When TiSiC2 (R3m) is calculated with WC, the volume is 11.8 Å³ per atom.
We ran DFT (r2SCAN) on V₃Ta₂TiC₆ (P4mm) and found that its volume is 10.0 Å³ per atom.
When ZrWGe₂Si₂ (P4mm) is calculated with DFT (r2SCAN), the volume is 15.7 Å³ per atom.
We ran DFT (r2SCAN) on RuRh4Al5 (P4/mmm) and found that its volume is 13.2 Å³ per atom.
When HfPtCuIn (F4̄3m) is calculated with DFT (PBEsol), the volume is 16.7 Å³ per atom.
When GaTaO₄ (gallium orthotantalate) (F4̄3m) is calculated with DFT-LDA, the volume is 24.6 Å³ per atom.
Measurements on Ba2LaNbO6 (C2/m) find a volume of 16.10 Å³/atom (diffraction). We ran DFT (PBEsol) on Ba₂LaNbO₆ (C2/m) and found that its volume is 15.8 Å³ per atom.
We ran DFT (r2SCAN) on Na2TlPO4 (I-42m) and found that its volume is 14.5 Å³ per atom.
When Pt₂Cu₅Ni (I4/mmm) (-2% biaxial strain parallel to (100)) is calculated with BEEF-vdW, the volume is 12.8 Å³ per atom.
We ran hybrid DFT (HSE06) on Hg2Zn3S3Te2 (R3m) and found that its volume is 25.8 Å³ per atom.
Measurements on unstrained Al5C3N (P63mc) find a volume of 11.22 Å³/atom (diffraction). We ran PET-MAD-S 1.6+D3(BJ) (machine-learned potential) on Al₅C₃N (P6₃mc) (-1% biaxial strain parallel to (0001)) and found that its volume is 11.0 Å³ per atom.
When MoRh₂Al₃ (P4/mmm) is calculated with PET-MAD-S 1.6 (machine-learned potential), the volume is 13.9 Å³ per atom.
When In2Ga3AlP6 (P3m1) is calculated with GFN1-xTB (tight binding), the volume is 23.2 Å³ per atom.
We ran DFT (r2SCAN) on pyrite-type GeN₂ and found that its volume is 8.6 Å³ per atom.
When ScGa₃Se₄Te₂ (C2) is calculated with rev-vdW-DF2, the volume is 25.5 Å³ per atom.
We ran DFT-LDA on RuIn₂ (P4/mmm) and found that its volume is 20.2 Å³ per atom.
Experimentally, unstrained Ag2VPO6 (C2/m) has a volume of 12.33 Å³/atom (diffraction). When Ag₂VPO₆ (C2/m) (+2% biaxial strain parallel to (010)) is calculated with DFT (PBEsol), the volume is 12.6 Å³ per atom.
When CaGa₂As₂ (R3̄m) is calculated with DFT (r2SCAN), the volume is 23.0 Å³ per atom.
When GaAl2BSb4 (Pmm2) is calculated with r2SCAN+rVV10, the volume is 26.1 Å³ per atom.
When V₂Pd (Fd3̄m) is calculated with DFT (r2SCAN), the volume is 13.6 Å³ per atom.
When Ir₂Si₃ (P3̄m1) is calculated with DFT (r2SCAN), the volume is 14.5 Å³ per atom.
When CsScO₂ (P6₃/mmc) is calculated with MACE-MPA-0 (machine-learned potential), the volume is 16.6 Å³ per atom.
When Y2ScPt6Pd3 (C2/m) (-1.5% biaxial strain in the (010) plane) is calculated with SOGGA11, the volume is 16.5 Å³ per atom.
We ran r2SCAN+rVV10 on Sn₃PbS₈ (R3̄) and found that its volume is 26.0 Å³ per atom.